{"compound": "MoLuO4", "space_group": "C2/c", "method": "r2SCAN+rVV10", "maximum atomic magnetic moment μ_max [μ_B]": 0.46, "μ_0M_s [T]": 0.00, "ferromagnetic stabilization energy relative to the lowest competing magnetic order [meV per magnetic atom]": -2}
{"compound": "FeNi", "space_group": "I41/amd", "method": "r2SCAN meta-GGA", "maximum atomic magnetic moment μ_max [μ_B]": 3.02, "μ_0M_s [T]": 1.90, "absolute DOS spin polarization at E_F [%]": 69, "ferromagnetic stabilization energy relative to the lowest competing magnetic order [meV per magnetic atom]": 108, "measured": "FeNi (alloy, Fm-3m): ordered moment = 2.6 μB (for Fe, neutron diffuse scattering); FeNi (Fm-3m): saturation magnetisation = 1.596 T (298 K)"}
{"compound": "Gd11InAl20O48", "space_group": "F222", "method": "r2SCAN meta-GGA", "remark": "the magnetic order is undecided", "maximum atomic magnetic moment μ_max [μ_B]": 6.88, "μ_0M_s [T]": 0.09, "ferromagnetic stabilization energy relative to the lowest competing magnetic order [meV per magnetic atom]": -1}
{"compound": "NiPuC2", "space_group": "Amm2", "method": "r2SCAN meta-GGA", "maximum atomic magnetic moment μ_max [μ_B]": 4.69, "μ_0M_s [T]": 0.00, "absolute DOS spin polarization at E_F [%]": 0.00, "ferromagnetic stabilization energy relative to the lowest competing magnetic order [meV per magnetic atom]": -20}
{"compound": "MoSr2O4", "space_group": "Cmce", "method": "r2SCAN+U+rVV10", "maximum atomic magnetic moment μ_max [μ_B]": 0.99, "μ_0M_s [T]": 0.00, "ferromagnetic stabilization energy relative to the lowest competing magnetic order [meV per magnetic atom]": -77}
{"compound": "Mn2ZnTe4", "space_group": "Fd-3m", "method": "r2SCAN meta-GGA", "maximum atomic magnetic moment μ_max [μ_B]": 4.13, "μ_0M_s [T]": 0.49, "absolute DOS spin polarization at E_F [%]": 99, "ferromagnetic stabilization energy relative to the lowest competing magnetic order [meV per magnetic atom]": 68}
{"compound": "spiroffite-type Co2Te3O8", "method": "DFT (PBEsol)", "maximum atomic magnetic moment μ_max [μ_B]": 2.30, "μ_0M_s [T]": 0.00, "ferromagnetic stabilization energy relative to the lowest competing magnetic order [meV per magnetic atom]": -64}
{"compound": "WTi15Bi16O56", "space_group": "P-1", "method": "r2SCAN meta-GGA", "remark": "the magnetic order is undecided", "maximum atomic magnetic moment μ_max [μ_B]": 0.52, "μ_0M_s [T]": 0.02}